[rev-vdW-DF2] CaSn₂ZnS₄ (space group P4mm): volume = 23.0 Å³/atom
[DFT-r2SCAN] Zn4SnSiO8 (space group F-43m): mean electron effective mass = 0.27 m_e
[DFT-PBEsol] SrTiO₃ (space group Amm2), uniaxial ε_[100] = +1.6%, ε⊥ = 0 (remark: without LO-TO splitting): highest zone-center phonon frequency = 536 cm-1; vs measured: unstrained SrTiO3 (cubic perovskite, Pm-3m): highest zone-centre phonon 546.1 cm⁻¹ (single crystal, 300 K, FTIR reflectivity)
[DFT-PBEsol] HfZrN₂ (space group Pmma): volume = 11.6 Å³/atom
[PET-OMat-S+D3(BJ) (machine-learned potential)] TaNb₂Sb₃ (space group Cm): lowest optical phonon at the zone centre (negative if imaginary) = 69.99 cm⁻¹
[DFT-PBE] hexagonal FeGe (space group P6/mmm): calculated band gap = 0.00 eV; vs measured: band gap 0 eV (hexagonal kagome (CoSn type), metallic, no gap)
[GFN1-xTB (tight binding)] Ga₅Al₂SbAs₆ (space group R3m): bulk modulus = 59 GPa
[DFT-PBE] Fe₂GaSb (space group P2₁), -2.4% biaxial strain in (001), no Poisson relaxation: mean distance to the nearest neighbour = 2.474 Å, shortest distance from Sb to its first shell of neighbours = 2.494 Å, longest distance from Sb to its first shell of neighbours = 3.054 Å
[PBE+rVV10L] Ni₃Al₄ (space group C2/m) (remark: doubtful: it includes the strain energy of another functional's geometry): formation energy = -0.39 eV/atom
[DFT (LDA)] Sc₂InGaO₆ (space group P-3m1): mean electron effective mass = 0.30 m_e
[PBE+D3(BJ)] WMoS₂Se₂ (space group P-6m2), uniaxial strain ∥ [1-100]: +1%: energy relative to the unstrained cell = 1.173 meV/atom, uniaxial stress, positive in tension = 2.011 GPa
[PBEsol+U] Na2CoSnO4 (space group C2/m): net magnetic moment = 0.38 μB/atom
[r2SCAN+D4] beta-Ga₂O₃: formation energy = -2.14 eV/atom; vs measured: formation enthalpy -255.8 kcal/mol, or -2.219 eV/atom (298 K, combustion)
[TPSS] tetragonal PbTiO₃, biaxial ε∥ = -3.6%, (001) plane: calculated band gap = 1.68 eV
[DFT-PBE] zinc-blende InAs (space group F-43m), -1% uniaxial strain along [111]: volume = 29.7 Å³/atom; vs measured: unstrained InAs (F-43m): volume 27.79 Å³/atom (diffraction)
[DFT-PBEsol] Li₂AgAl (space group Fm-3m): density of states within about 0.2 eV of the Fermi level = 0.302 states/eV per atom, mean Fermi velocity = 10.48 10⁵ m/s, shear modulus (Hill average) = 20.63 GPa, Young's modulus (Hill average) = 54.27 GPa, elastic constant C11 = 53.30 GPa, elastic constant C12 = 46.87 GPa